Calculated properties

Task: estimate the hybrid DFT (HSE06) result for VSiGe in P3212 (remark: without LO-TO splitting).
Answer: top optical phonon 376 cm⁻¹

Task: estimate the MACE-MPA-0 (machine-learned potential) result for NbV2Au3 in P4/mmm (remark: without LO-TO splitting).
Answer: top optical phonon 205 cm⁻¹

Task: estimate the DFT-PBEsol result for Nb2V3Al in R-3m (biaxial ε∥ = +1.2%, (11-20) plane) (remark: without LO-TO splitting).
Answer: top optical phonon 442 cm⁻¹

Task: estimate the DFT (r2SCAN) result for NiPtF6 in R-3 (+1.5% biaxial strain in the (10-10) plane, other dimensions held) (remark: without LO-TO splitting).
Answer: top optical phonon 582 cm⁻¹

Task: estimate the DFT-PBEsol result for CaAl2C2 in P-3m1 (under 2 GPa) (remark: without LO-TO splitting).
Answer: top optical phonon 607 cm⁻¹

Q: What does HISS give for Hf5Co in P4/mmm (remark: without LO-TO splitting)?
A: The top optical phonon is 186 cm⁻¹.

Task: estimate the hybrid DFT (HSE06) result for BaNi2SbAs in I4mm (remark: without LO-TO splitting).
Answer: top optical phonon 240 cm⁻¹

Q: What does DFT (r2SCAN) give for CaCd2ZnSe4 in R3m (under 2 GPa) (remark: without LO-TO splitting)?
A: The top optical phonon is 272 cm⁻¹.

Q: What does CHGNet 0.3.0 (machine-learned potential) give for zinc-blende InP (biaxial ε∥ = +2%, (110) plane) (remark: without LO-TO splitting)?
A: The top optical phonon is 222 cm⁻¹.
Measurements on unstrained InP (zinc blende, F-43m) find a highest zone-centre phonon of 302 cm⁻¹ (confocal micro-Raman).

Q: What does rVV10 give for Mo2SSeTe2 in R3m (biaxial ε∥ = -1.2%, (0001) plane) (remark: without LO-TO splitting)?
A: The top optical phonon is 390 cm⁻¹.

Q: What does DFT (LDA) give for SnO in Pmn21 (+3.6% [100]/[001] shear strain) (remark: without LO-TO splitting)?
A: The top optical phonon is 479 cm⁻¹.

Task: estimate the SevenNet-l3i5+D3(BJ) (machine-learned potential) result for Al4P3As in P3m1 (remark: without LO-TO splitting).
Answer: top optical phonon 429 cm⁻¹

Task: estimate the PET-MAD-S 1.6 (machine-learned potential) result for MoTiSiGe3 in C2 (biaxial ε∥ = -2.25%, (010) plane) (remark: without LO-TO splitting).
Answer: top optical phonon 379 cm⁻¹

Task: estimate the hybrid DFT (HSE06) result for YTaAs in I4/mmm (biaxial ε∥ = +1.5%, (001) plane) (remark: without LO-TO splitting).
Answer: top optical phonon 214 cm⁻¹

Q: What does PET-OMAD-S+D3(BJ) (machine-learned potential) give for CsKRb2Te2 in P-3m1 (remark: without LO-TO splitting)?
A: The top optical phonon is 120 cm⁻¹.

Q: What does PET-OMAD-S (machine-learned potential) give for Sc3AgGa2 in P4/mmm (remark: without LO-TO splitting)?
A: The top optical phonon is 216 cm⁻¹.

Q: What does r2SCAN+rVV10 give for alpha-GeS (remark: without LO-TO splitting)?
A: The top optical phonon is 338 cm⁻¹.

Q: What does DFT-PBEsol give for Zn3AsI3 in Pm (remark: without LO-TO splitting)?
A: The top optical phonon is 284 cm⁻¹.

Q: What does rVV10 give for MgMoO4 in C2/c (remark: without LO-TO splitting)?
A: The top optical phonon is 887 cm⁻¹.

Task: estimate the DFT (r2SCAN) result for WZn2Ga in P4/mmm (remark: without LO-TO splitting).
Answer: top optical phonon 231 cm⁻¹

Task: estimate the DFT-PBEsol result for HfNb2VC4 in I4/mmm (remark: without LO-TO splitting).
Answer: top optical phonon 660 cm⁻¹

Q: What does DFT (r2SCAN) give for CdHgSTe in R3m (remark: without LO-TO splitting)?
A: The top optical phonon is 282 cm⁻¹.

Task: estimate the DFT (r2SCAN) result for Ti4GaSn in P-6m2 (-4.5% biaxial strain in the (11-20) plane) (remark: without LO-TO splitting).
Answer: top optical phonon 366 cm⁻¹

Q: What does hybrid DFT (HSE06) give for Rh2ZnIn in P4/mmm (remark: without LO-TO splitting)?
A: The top optical phonon is 212 cm⁻¹.